Simulation summary

When GaInTe4Zn in C2, No. 5 is calculated with PET-OMat-S (machine-learned potential), the Hill-averaged shear modulus GH is 16.14 GPa, the polycrystalline Young's modulus (Hill) is 40.38 GPa, the ν_VRH is 0.251, the longitudinal wave speed cL in a polycrystal is 2.996 km/s, the shear sound speed (polycrystalline) is 1.727 km/s and the elastic Debye temperature θD is 177.4 K. We ran MACE-MPA-0 (machine-learned potential) on CrMn2Se3 in C2/m and found that its Hill-averaged shear modulus GH is 25.97 GPa and its polycrystalline Young's modulus (Hill) is 67.89 GPa. When boron phosphide (BP) in P63/mmc, No. 194 is calculated with GFN1-xTB (tight binding), the Hill-averaged shear modulus GH is 39.00 GPa, the polycrystalline Young's modulus (Hill) is 100.0 GPa, the C11 is 414.5 GPa, the C12 is 159.7 GPa and the C13 is 2.51 GPa. Experimentally, BP (F-43m) has a shear modulus of 157 GPa (polycrystal, derived from nanoindentation modulus and X-ray bulk modulus) and a Young's modulus of 324 GPa. When Ca4O5Zn in R-3m, No. 166 is calculated with rigid-ion Morse (force field), the Hill-averaged shear modulus GH is 54.40 GPa, the polycrystalline Young's modulus (Hill) is 142.6 GPa, the C11 is 174.7 GPa, the C12 is 103.9 GPa, the C13 is 91.57 GPa and the C33 is 210.0 GPa. We ran r2SCAN on rock salt cadmium oxide and found that its Hill-averaged shear modulus GH is 51.87 GPa, its polycrystalline Young's modulus (Hill) is 139.5 GPa, its C11 is 220.3 GPa, its C12 is 114.2 GPa, its C44 is 51.08 GPa and its ν_VRH is 0.345. We ran revPBE+D3 on Cd3S2Se in Imm2, No. 44 and found that its Hill-averaged shear modulus GH is 12.07 GPa, its polycrystalline Young's modulus (Hill) is 33.73 GPa, its ν_VRH is 0.397, its longitudinal wave speed cL in a polycrystal is 3.739 km/s and its shear sound speed (polycrystalline) is 1.546 km/s. When AlGaNP in P3m1, No. 156 is calculated with SevenNet-l3i5 (machine-learned potential), the Hill-averaged shear modulus GH is 36.99 GPa, the polycrystalline Young's modulus (Hill) is 98.31 GPa, the C11 is 130.8 GPa, the C12 is 68.48 GPa, the C13 is 71.00 GPa and the C33 is 192.9 GPa. We ran SevenNet-0 (machine-learned potential) on HfSiC2 in P3m1 and found that its Hill-averaged shear modulus GH is 61.11 GPa, its polycrystalline Young's modulus (Hill) is 166.5 GPa, its C11 is 305.4 GPa, its C12 is 135.8 GPa, its C13 is 146.3 GPa and its C33 is 358.2 GPa.